Simulation summary

According to HSE06, PbZrO3 (space group P21/m, monoclinic) (-2.4% uniaxial strain along [010]) has a volume of 13.8 Å³ per atom. Experiment gives unstrained PbZrO3 (Pbam) a volume of 14.25 Å³/atom (300 K, diffraction).
At the HISS level, Cd2FeHgTe4 (space group Pmm2) (+0.75% uniaxial strain along [010]) shows a volume of 33.6 Å³ per atom.
According to HSE06, V5Ru3 (space group P4/mmm, tetragonal) has a volume of 13.0 Å³ per atom.
At the HSE06 level, UCu5 (space group F-43m, cubic) shows a volume of 14.3 Å³ per atom.
According to OFR2, IrSb2 (space group Fm-3m, cubic) has a volume of 22.1 Å³ per atom.
At the r²SCAN level, CdBiAsO5 (space group P-1, triclinic) shows a volume of 14.6 Å³ per atom.
According to PBEsol, RhAu8 (space group I4/mmm) (+3% uniaxial strain along [001]) has a volume of 16.6 Å³ per atom.
According to r²SCAN, WCo4 (space group I4/m, tetragonal) has a volume of 11.6 Å³ per atom.
According to PET-OMAD-S (machine-learned potential), ScHfGa4 (space group F-43m, cubic) has a volume of 16.6 Å³ per atom.
At the EAM (force field) level, W5Ag3 (space group Cmm2, orthorhombic) shows a volume of 16.7 Å³ per atom.
According to CHGNet 0.3.0 (machine-learned potential), Nb2TiMo (space group P4/mmm) (-0.5% uniaxial strain along [001]) has a volume of 17.3 Å³ per atom.
According to BLYP+D3, Cd3MgS2Te2 (space group Pmm2) (-0.8% biaxial strain in the (100) plane) has a volume of 29.0 Å³ per atom.
At the optPBE-vdW level, Pd4Cd3Al (space group I4/mmm) shows a volume of 17.0 Å³ per atom.
At the AM05 level, Cu2Si3 (space group P-3m1, trigonal) shows a volume of 14.1 Å³ per atom.
At the PBEsol level, KNiO6I (space group P312, trigonal) shows a volume of 14.4 Å³ per atom.
At the PBEsol level, ZrMn6GaSn5 (space group P-6m2) shows a volume of 16.2 Å³ per atom.